Calculated properties

rVV10 gives ScGe2InTe5 (space group P3m1) (+1% biaxial strain in the (0001) plane) a volume of 30.7 Å³/atom.
In the lab, CTa (Fm-3m) shows a volume of 11.04 Å³/atom (diffraction). r²SCAN predicts that cubic CTa has a volume of 11.2 Å³/atom.
r²SCAN gives PbSnSTe (space group Pmm2) (+1.5% biaxial strain in the (001) plane) a volume of 31.9 Å³/atom.
SevenNet-l3i5 (machine-learned potential) gives the W-Cu-Al compound W₂CuAl₅ (space group P4/mmm) a volume of 14.7 Å³/atom.
PET-OMat-S (machine-learned potential) predicts that the scandium aluminum indium nitride Sc₃Al₂InN₆ (space group P31m) has a volume of 13.3 Å³/atom.
GGA-PBE gives AsPTa₂ (space group Imm2) (-3% (001) biaxial strain) a volume of 16.3 Å³/atom.
PBE+D3(BJ) gives the tantalum tungsten rhenium selenide TaW₂ReSe₈ (space group P-6m2) a volume of 20.1 Å³/atom.
LAK predicts that CaPbPBr (space group Pmm2) has a volume of 39.3 Å³/atom.
GGA-PBEsol predicts that CaZn3S4 (space group P3m1) has a volume of 21.5 Å³/atom.
MACE-MPA-0 (machine-learned potential) predicts that HfLuNO₂ (space group Pmma) has a volume of 13.4 Å³/atom.
LDA gives Hf₃N₈Si₃ (space group Imm2) a volume of 10.8 Å³/atom.
r²SCAN+D3(BJ) predicts that O₂SSrZr (space group P4/mmm) has a volume of 17.6 Å³/atom.
GFN1-xTB (tight binding) predicts that Al3P2As (space group P3m1) has a volume of 21.5 Å³/atom.
PET-OMat-S (machine-learned potential) predicts that B₄C₄ScSr (space group P4/m) (uniaxial [110] strain of -1%) has a volume of 10.5 Å³/atom.
As measured, InP (F-43m) at ambient pressure has a volume of 25.03 Å³/atom (diffraction). r²SCAN+D4 predicts that the indium phosphide InP (space group P6₃mc) (P = 10 GPa) has a volume of 22.8 Å³/atom.
PET-OMat-S (machine-learned potential) predicts that the titanium silicide TiSi (space group Cmmm) (+3% (100) biaxial strain) has a volume of 15.1 Å³/atom.